First-principles data

Within hybrid DFT (HSE06), Zr₃TiHf₂Ge₄ [#38] is found to have a volume per atom of 18.6 Å^3/atom.
Within DFT-PBEsol, Sc12AlSn3 [P4/mmm] is found to have a volume per atom of 21.7 Å^3/atom.
ZnLi7 [Fm-3m] was studied in rVV10, where its volume per atom equals 17.8 Å^3/atom.
Within PET-MAD-S 1.6 (machine-learned potential), Al₂Ti₂O₇ [#15] (at 12 GPa) is found to have a volume per atom of 10.3 Å^3/atom.
Within DFT (r2SCAN), NiAu [#221] is found to have a volume per atom of 13.9 Å^3/atom.
Within SCAN0, Na₂Zn₂AsP [#115] is found to have a volume per atom of 19.2 Å^3/atom.
Sc4N2Se3 [C2/m] was studied in SevenNet-0 (machine-learned potential), where its volume per atom equals 19.3 Å^3/atom.
HfFe5 [F-43m] (+2% biaxial strain in the (001) plane) was studied in DFT (LDA), where its volume per atom equals 12.2 Å^3/atom.
Within rev-vdW-DF2, ZnCd₂Sn₃O₆ [#99] (at 2 GPa) is found to have a volume per atom of 16.1 Å^3/atom.
PdCuSbSeS [#36] was studied in BEEF-vdW, where its volume per atom equals 21.2 Å^3/atom.
C₂₃H₁₁F₅O₂S₂ [#2] (at 0.5 GPa) was studied in rVV10, where its volume per atom equals 10.2 Å^3/atom. Measurements on C23H11F5O2S2 (P-1) at ambient pressure find a volume of 11.21 Å³/atom (293 K, diffraction).
ZrNiGe [#62] (-1% uniaxial strain parallel to [010]) was studied in DFT-PBEsol, where its volume per atom equals 15.2 Å^3/atom.
Within DFT-PBEsol, Cu₃Al [#194] ((101̄0)-plane biaxial strain: -1.5%) is found to have a volume per atom of 11.8 Å^3/atom.
TiO2(B) [C2/m] was studied in hybrid DFT (HSE06), where its volume per atom equals 11.8 Å^3/atom. In the lab, TiO2 (P42/mnm) shows a volume of 10.40 Å³/atom (diffraction).
Within DFT (r2SCAN), WPd4 [R-3m] is found to have a volume per atom of 15.0 Å^3/atom.
GeSiC [#46] (at 9 GPa) was studied in DFT-PBEsol, where its volume per atom equals 12.5 Å^3/atom.
Ta₅Mo₃N₈ [#38] was studied in r2SCAN+SOC, where its volume per atom equals 10.4 Å^3/atom.
WRhNi2 [I4/mmm] (-0.5% biaxial strain in the (100) plane) was studied in MACE-MPA-0 (machine-learned potential), where its volume per atom equals 12.9 Å^3/atom.
Ca₄H₆BrCl [#12] (-1.5% uniaxial strain parallel to [010]) was studied in SevenNet-0 (machine-learned potential), where its volume per atom equals 14.6 Å^3/atom.
SnPb₃O₆ [#146] was studied in rev-vdW-DF2, where its volume per atom equals 16.6 Å^3/atom.
Within vdW-DF-C09, CsRbLi₂Br₄ [#44] is found to have a volume per atom of 31.1 Å^3/atom.
Within SevenNet-0 (machine-learned potential), ScAgZn₆ [#123] (remark: doubtful: it relaxed to a cell whose proportions differ from the given one's by over 8%) is found to have a volume per atom of 16.2 Å^3/atom.
Within BEEF-vdW, Na₃Ba₃As₂Bi [#189] (at 1.5 GPa) is found to have a volume per atom of 31.6 Å^3/atom.
Within DFT-PBEsol, Rb₂Ag₂ZrSe₄ [#21] is found to have a volume per atom of 29.0 Å^3/atom.
Within DFT (LDA), Ba2PbTe3 [P-3m1] is found to have a volume per atom of 37.6 Å^3/atom.
Within optPBE-vdW, NiSb₄Te₇ [#164] (at 2 GPa) is found to have a volume per atom of 29.6 Å^3/atom.
MgHg₆S₇ [#160] was studied in DFT (r2SCAN), where its volume per atom equals 25.6 Å^3/atom.
Li₂GaMnSe₄ [#10] (magnetic moments reversed on every other (010) plane) was studied in DFT-PBEsol, where its volume per atom equals 18.4 Å^3/atom.
Be₂Ge₂P₃Sb [#5] was studied in DFT-PBEsol, where its volume per atom equals 19.0 Å^3/atom.
Within PET-OMat-S+D3(BJ) (machine-learned potential), Ba2Ca2Zn2AsPBi2 [Cm] (at 3 GPa) is found to have a volume per atom of 27.0 Å^3/atom.
Zr₈Zn₄InGa₃ [#71] was studied in PET-OMAD-S (machine-learned potential), where its volume per atom equals 18.3 Å^3/atom.
Sr₃MgO [#221] was studied in r2SCAN+rVV10, where its volume per atom equals 29.6 Å^3/atom.